Simulation summary

Crystal, Space group, System, expt., Method, Remark, Result
monoclinic Nb8Ni3Ru, C2/m, biaxially strained by -3% in the (001) plane, -, r2SCAN, -, lattice constant a 8.218 Å; lattice constant b 7.058 Å; lattice constant c 6.674 Å; density 9.209 g/cm³; mean distance to the nearest neighbour 2.626 Å; shortest distance from Ni to its first shell of neighbours 2.627 Å
orthorhombic InAl2As3, Imm2, -, -, PBEsol, -, lattice constant a 4.110 Å; lattice constant b 12.32 Å; lattice constant c 5.809 Å; density 4.444 g/cm³; mean distance to the nearest neighbour 2.481 Å
trigonal KGaPH, P3m1, -, -, r2SCAN, -, lattice constant a 3.923 Å; lattice constant c 5.968 Å; density 2.939 g/cm³; mean distance to the nearest neighbour 2.053 Å
orthorhombic Li2SiS3, Cmc2_1, at a pressure of 8 GPa, "Li2SiS3 (Cmc21): a = 11.664, b = 6.735, c = 5.926 Å (300 K, powder X-ray diffraction, on the paper's own axes)", r2SCAN, doubtful: two programs disagree under PBEsol, lattice constant a 11.05 Å; lattice constant b 6.404 Å; shortest distance from Li to its first shell of neighbours 2.274 Å
monoclinic SiC, C2/m, uniaxially strained by -2.4% along [100], "unstrained SiC (4H, P63mc): density 3.208 g/cm³ (288 K)", HSE06, -, lattice constant a 9.862 Å; lattice constant b 3.089 Å; lattice constant c 5.596 Å; density 3.161 g/cm³; mean distance to the nearest neighbour 1.735 Å; shortest distance from Si to its first shell of neighbours 1.889 Å
rhombohedral Ta2V3Al, R-3m, -, -, r2SCAN, -, lattice constant a 4.907 Å; lattice constant c 13.00 Å; density 9.956 g/cm³; mean distance to the nearest neighbour 2.620 Å; mean distance from Ta to its 16 nearest neighbours 2.989 Å
L11 PtCu, R-3m, -, "a = 2.7, c = 12.9 Å (L1_1 (rhombohedral, ordered)); PtCu (hongshiite, R-3m): density 15.63 g/cm³", r2SCAN, -, lattice constant a 2.716 Å; lattice constant c 12.79 Å; density 15.77 g/cm³; mean distance to the nearest neighbour 2.646 Å; shortest distance from Cu to its first shell of neighbours 2.646 Å; longest distance from Cu to its first shell of neighbours 2.716 Å
monoclinic Cd3ZnS3Te, Pm, -, -, r2SCAN, -, lattice constant a 6.831 Å; lattice constant b 4.216 Å; lattice constant c 7.246 Å; density 4.984 g/cm³; mean distance to the nearest neighbour 2.479 Å; β of the conventional cell 90.63 °
orthorhombic Sn3Si7, Imm2, -, -, r2SCAN, -, lattice constant a 4.047 Å; lattice constant b 4.091 Å; lattice constant c 29.07 Å; density 3.812 g/cm³; mean distance to the nearest neighbour 2.465 Å
Bi2O2S, P-3m1, -2% biaxial strain in the (0001) plane, -, HSE06, -, lattice constant a 3.874 Å; lattice constant c 6.904 Å; density 8.919 g/cm³; mean distance to the nearest neighbour 2.467 Å; shortest distance from Bi to its first shell of neighbours 2.347 Å; longest distance from Bi to its first shell of neighbours 2.356 Å
Pd2AgSn, Fm-3m, -, -, r2SCAN, -, lattice constant a 6.442 Å; density 10.91 g/cm³; mean distance to the nearest neighbour 2.790 Å
tetragonal Ga2Se2Te, I4_1md, -, "a = 7.261, c = 10.72 Å (diffraction)", r2SCAN, -, lattice constant a 7.342 Å; lattice constant c 10.82 Å; density 4.838 g/cm³; mean distance to the nearest neighbour 2.453 Å; mean distance from Se to its 3 nearest neighbours 2.458 Å
trigonal ZrPt2S3Se3, P3m1, -, -, r2SCAN+D3(BJ), -, lattice constant a 3.647 Å; lattice constant c 16.40 Å; density 7.159 g/cm³; mean distance to the nearest neighbour 2.504 Å
NbW2Mo9, Immm, -1.5% biaxial strain in the (010) plane, -, r2SCAN, -, lattice constant a 4.410 Å; lattice constant b 9.066 Å; lattice constant c 9.355 Å; density 11.76 g/cm³; mean distance to the nearest neighbour 2.697 Å; shortest distance from W to its first shell of neighbours 2.691 Å
hexagonal RbAgS, P-6m2, -, -, r2SCAN, -, lattice constant a 4.373 Å; lattice constant c 4.912 Å; density 4.601 g/cm³; mean distance to the nearest neighbour 2.857 Å
Hf4InPC2, P-6m2, -, -, r2SCAN, -, lattice constant a 3.367 Å; lattice constant c 13.37 Å; density 11.18 g/cm³; mean distance to the nearest neighbour 2.441 Å
monoclinic Ag2InGaSe2Te2, C2, -, -, HSE06, -, lattice constant a 8.884 Å; lattice constant b 11.96 Å; lattice constant c 6.213 Å; density 5.714 g/cm³; mean distance to the nearest neighbour 2.580 Å; β of the conventional cell 134.2 °
orthorhombic MgZnSeTe, I2_12_12_1, at a pressure of 8 GPa, -, HSE06, -, lattice constant a 5.863 Å; lattice constant b 5.856 Å; lattice constant c 11.44 Å; density 5.012 g/cm³; mean distance to the nearest neighbour 2.460 Å; mean distance from the Mg site to its 4 nearest neighbours 2.569 Å
tetragonal CaLaRu2Sn2, P4mm, -, -, r2SCAN, -, lattice constant a 4.592 Å; lattice constant c 6.978 Å; density 6.982 g/cm³; mean distance to the nearest neighbour 2.818 Å
tetragonal HfRh2Ni, P4/mmm, -, -, r2SCAN, -, lattice constant a 3.907 Å; lattice constant c 3.742 Å; density 12.88 g/cm³; mean distance to the nearest neighbour 2.705 Å
tetragonal SnTiGe2Te2, P4mm, -, -, PBEsol, -, lattice constant a 3.835 Å; lattice constant c 8.921 Å; density 7.175 g/cm³; mean distance to the nearest neighbour 2.856 Å; shortest distance from Sn to its first shell of neighbours 3.011 Å; longest distance from Sn to its first shell of neighbours 3.112 Å
tetragonal MgAl2Se4, I-42m, biaxially strained by +3% in the (001) plane, -, r2SCAN, -, lattice constant a 5.626 Å; lattice constant c 11.52 Å; density 3.590 g/cm³; mean distance to the nearest neighbour 2.454 Å; shortest distance from Mg to its first shell of neighbours 2.575 Å; longest distance from Mg to its first shell of neighbours 2.575 Å
BaMgBiH, P4/nmm, -, -, r2SCAN, -, lattice constant a 4.722 Å; lattice constant c 9.593 Å; density 5.770 g/cm³; mean distance to the nearest neighbour 2.829 Å
BaMg4Ge2Si, P4/mmm, -, -, r2SCAN, -, lattice constant a 4.622 Å; lattice constant c 8.713 Å; density 3.639 g/cm³; mean distance to the nearest neighbour 2.811 Å
rhombohedral RbAu3Si, R3m, -, -, HSE06, -, lattice constant a 6.851 Å; lattice constant c 8.746 Å; density 9.872 g/cm³; mean distance to the nearest neighbour 2.645 Å; shortest distance from Si to its first shell of neighbours 2.445 Å; longest distance from Si to its first shell of neighbours 2.626 Å
MgAg3, I4/mmm, -, -, r2SCAN, -, lattice constant a 4.129 Å; lattice constant c 8.185 Å; density 8.278 g/cm³; mean distance to the nearest neighbour 2.907 Å
triclinic Zr4Ta, P-1, -, -, PBEsol, -, lattice constant a 3.454 Å; lattice constant b 5.781 Å; lattice constant c 5.784 Å; density 8.608 g/cm³; mean distance to the nearest neighbour 2.904 Å; mean distance from Ta to its 8 nearest neighbours 2.907 Å
orthorhombic MgZrTiO5, Cmc2_1, at a pressure of 4 GPa, -, r2SCAN, -, lattice constant a 3.847 Å; lattice constant b 9.991 Å; lattice constant c 10.09 Å; density 4.170 g/cm³; mean distance to the nearest neighbour 1.934 Å; shortest distance from Ti to its first shell of neighbours 1.801 Å
InTe, Fm-3m, -1% uniaxial strain along [111], "unstrained InTe (Fm-3m): a = 6.177 Å (298 K); unstrained InTe (tetragonal, I4/mcm): density 6.29 g/cm³", r2SCAN, -, lattice constant a 6.223 Å; density 6.683 g/cm³; mean distance to the nearest neighbour 3.111 Å; shortest distance from In to its first shell of neighbours 3.111 Å; longest distance from In to its first shell of neighbours 3.111 Å; mean transverse strain 0.352 %
In4Al2PAs5, P3m1, -, -, r2SCAN, -, lattice constant a 4.181 Å; lattice constant c 20.68 Å; density 4.876 g/cm³; mean distance to the nearest neighbour 2.525 Å
orthorhombic YAu4In, Cmmm, -, -, r2SCAN, -, lattice constant a 5.120 Å; lattice constant b 9.098 Å; lattice constant c 5.092 Å; density 13.88 g/cm³; mean distance to the nearest neighbour 2.949 Å
rhombohedral InAl3N3As, R3m, biaxially strained by -0.75% in the (0001) plane, -, r2SCAN, -, lattice constant a 3.359 Å; lattice constant c 34.75 Å; density 4.588 g/cm³; mean distance to the nearest neighbour 1.995 Å; shortest distance from Al to its first shell of neighbours 1.840 Å; longest distance from Al to its first shell of neighbours 2.010 Å